orthorhombic SrMg2Ti2O7 in Imm2
functional: r2SCAN
refractive index for polarisation parallel to the a-axis: 2.228
refractive index for polarisation parallel to the b-axis: 2.087
refractive index for light polarized along the c axis: 2.096

orthorhombic AgAlTeS in I212121
functional: r2SCAN
refractive index for polarisation parallel to the a-axis: 2.526
refractive index for polarisation parallel to the b-axis: 2.599
refractive index for light polarized along the c axis: 2.541

trigonal Mg2ZnP2 in P3m1
functional: r2SCAN
refractive index n⊥ for polarisation normal to c: 3.024
refractive index for light polarized along the c axis: 3.097

tetragonal ordered Mg0.5Cd0.5GeAs2 in I-4
functional: r²SCAN and r²SCAN+rVV10
refractive index n⊥ for polarisation normal to c: 3.386
refractive index for light polarized along the c axis: 3.477

alpha-quartz-type BPO4
functional: r2SCAN
refractive index n⊥ for polarisation normal to c: 1.635
refractive index for light polarized along the c axis: 1.650
experimental value: refractive index = 1.639 (quartz type, single crystal, at 589 nm, in the basal plane), refractive index = 1.647 (quartz type, single crystal, at 589 nm, along c)

rhombohedral ordered Mg0.5Cd0.5Te in R3m
functional: r2SCAN
refractive index n⊥ for polarisation normal to c: 2.473
refractive index for light polarized along the c axis: 2.451

rhombohedral RbBe2(BO3)F2 in R32
functional: r2SCAN
refractive index n⊥ for polarisation normal to c: 1.494
refractive index for light polarized along the c axis: 1.422

orthorhombic Sr2ZnSbP in Cmc21
functional: r2SCAN
refractive index for polarisation parallel to the a-axis: 3.141
refractive index for polarisation parallel to the b-axis: 2.814
refractive index for light polarized along the c axis: 2.876

tetragonal Ag2GaBS4 in I-4
functional: r2SCAN
refractive index n⊥ for polarisation normal to c: 2.609
refractive index for light polarized along the c axis: 2.526

B3AsO6 in C2
functional: r2SCAN
refractive index for polarisation parallel to the b-axis: 1.646
refractive index for light polarized at θ = 48° from z and φ = 0° from x: 1.713
refractive index for light polarized at θ = 42° from z and φ = 180° from x: 1.878

orthorhombic Ca4Bi6O13 in Amm2
functional: r2SCAN
refractive index for polarisation parallel to the a-axis: 2.370
refractive index for polarisation parallel to the b-axis: 2.160
refractive index for light polarized along the c axis: 2.163

monoclinic TlNbOBr4 in C2
functional: r²SCAN and r²SCAN+rVV10
refractive index for light polarized at θ = 71° from z and φ = 0° from x: 2.152
refractive index for polarisation parallel to the b-axis: 2.188
refractive index for light polarized at θ = 19° from z and φ = 180° from x: 2.496

BaTaNbS6 in P3
functional: r2SCAN
refractive index n⊥ for polarisation normal to c: 3.089
refractive index for light polarized along the c axis: 2.447

tetragonal Al2TeS2 in I41md
functional: r²SCAN and r²SCAN+rVV10
refractive index n⊥ for polarisation normal to c: 2.298
refractive index for light polarized along the c axis: 2.247

Sr9As4S15 in R3m
functional: r2SCAN
refractive index n⊥ for polarisation normal to c: 2.265
refractive index for light polarized along the c axis: 2.238

rhombohedral ordered Mg0.5Cd0.5S in R3m
functional: r2SCAN
refractive index n⊥ for polarisation normal to c: 2.132
refractive index for light polarized along the c axis: 2.121

tetragonal ordered AlSb0.5P0.5 in P-4m2
functional: r2SCAN
refractive index n⊥ for polarisation normal to c: 2.969
refractive index for light polarized along the c axis: 3.016

orthorhombic ordered Sr0.5Ca0.5SnO3 in Pmn21
functional: r2SCAN
refractive index for polarisation parallel to the a-axis: 1.987
refractive index for polarisation parallel to the b-axis: 1.994
refractive index for light polarized along the c axis: 1.994

AlO(OH) in Cmc21
functional: r2SCAN
refractive index for polarisation parallel to the a-axis: 1.641
refractive index for polarisation parallel to the b-axis: 1.659
refractive index for light polarized along the c axis: 1.668
experimental value: refractive index = 1.652 (at 589 nm, middle principal value, optical mineralogy), refractive index = 1.646 (at 589 nm, least principal value, optical mineralogy)

trigonal GaSiAsSe in P3m1
functional: r2SCAN
refractive index n⊥ for polarisation normal to c: 3.010
refractive index for light polarized along the c axis: 2.521

orthorhombic YAsS3 in Ama2
functional: r2SCAN
refractive index for polarisation parallel to the a-axis: 2.369
refractive index for polarisation parallel to the b-axis: 2.444
refractive index for light polarized along the c axis: 2.419

triclinic C5H8LiNO4 in P1
functional: r²SCAN and r²SCAN+rVV10
refractive index for light polarized at θ = 10° from z and φ = 21° from x: 1.537
refractive index for light polarized at θ = 85° from z and φ = −99° from x: 1.610
refractive index for light polarized at θ = 82° from z and φ = 170° from x: 1.631

NbOI3 in C2
functional: r²SCAN and r²SCAN+rVV10
refractive index for polarisation parallel to the b-axis: 2.470
refractive index for light polarized at θ = 57° from z and φ = 0° from x: 2.577
refractive index for light polarized at θ = 33° from z and φ = 180° from x: 2.600

trigonal MgAl2O4 in P3m1
functional: r2SCAN
refractive index n⊥ for polarisation normal to c: 1.708
refractive index for light polarized along the c axis: 1.706
experimental value: MgAl2O4 (cubic spinel, Fd-3m): refractive index = 1.72 (ceramic); MgAl2O4 (spinel, Fd-3m): refractive index = 1.715 (typical value, natural gem)

tetragonal La2GeMoO8 in I-4
functional: r2SCAN
refractive index n⊥ for polarisation normal to c: 2.085
refractive index for light polarized along the c axis: 2.039

InBF4 in Pmn21
functional: r2SCAN
refractive index for polarisation parallel to the a-axis: 1.542
refractive index for polarisation parallel to the b-axis: 1.530
refractive index for light polarized along the c axis: 1.540

wurtzite CuI
functional: r²SCAN and r²SCAN+rVV10
refractive index n⊥ for polarisation normal to c: 2.373
refractive index for light polarized along the c axis: 2.403
experimental value: CuI (cubic, F-43m): refractive index = 2.346 (at 589 nm); CuI (marshite, F-43m): refractive index = 2.346 (at 589 nm, natural crystal)

orthorhombic ZrSnSe4 in Imm2
functional: r²SCAN and r²SCAN+rVV10
refractive index for polarisation parallel to the a-axis: 3.205
refractive index for polarisation parallel to the b-axis: 3.399
refractive index for light polarized along the c axis: 2.717

orthorhombic Ca3In2O6 in Pmc21
functional: r2SCAN
refractive index for polarisation parallel to the a-axis: 2.007
refractive index for polarisation parallel to the b-axis: 1.961
refractive index for light polarized along the c axis: 1.958

tetragonal ordered Cd0.5Zn0.5Te in I-42d
functional: r²SCAN and r²SCAN+rVV10
refractive index n⊥ for polarisation normal to c: 2.783
refractive index for light polarized along the c axis: 2.761

trigonal SrTaAsO6 in P312
functional: r2SCAN
refractive index n⊥ for polarisation normal to c: 1.988
refractive index for light polarized along the c axis: 1.714

MgZnSi2As4 in I-4
functional: r2SCAN
refractive index n⊥ for polarisation normal to c: 3.135
refractive index for light polarized along the c axis: 3.171